Pd2AgBi2 (space group No. 71) | r²SCAN | E_form -0.12 eV per atom
L12 CoNi3 (space group Pm-3m) | r²SCAN | C11 293 GPa | C12 174 GPa | C44 123 GPa
TlGa3I4 (space group Cmmm) | r2SCAN+rVV10 | average Bader volume of Tl 32.0 Å^3 | average Bader volume of Ga 24.9 Å^3 | average Bader volume of I 45.9 Å^3
Rb2NpO2F4 (space group No. 12) | r2SCAN+U | fully spin-polarised energy range at the top of the valence band 0.47 eV | width of the fully spin-polarized energy window above the CBM 0.31 eV
KPaN2 (space group No. 166) | r²SCAN | Vzz at the K nucleus -4.26 ×10²¹ V/m² | K-site field-gradient asymmetry parameter 0.00 | size of the K NMR quadrupolar coupling CQ 6.21 MHz | highest ν_NQR(K) 3.10 MHz | Vzz at the Pa nucleus 84.1 ×10²¹ V/m² | Pa-site field-gradient asymmetry parameter 0.00
C6H14Cl2FeNO5 (space group No. 2) | r2SCAN+rVV10 | volume 10.2 Å³/atom; vs lab value: volume 10.78 Å³/atom (100 K, diffraction)
ZnRh3O6 (space group No. 65) | r²SCAN | volume 10.9 Å³/atom
MnPd7Te2 (space group No. 139) | r²SCAN | Mn 3d orbital occupancy per atom 5.4 | manganese 3d band centre (filled states only, Fermi level at zero) -2.95 eV | Pd 4d orbital occupancy per atom 9.3 | palladium 4d band centre (filled states only, Fermi level at zero) -2.95 eV | Te 5s orbital occupancy per atom 1.7 | tellurium 5s band centre (filled states only, Fermi level at zero) -12.70 eV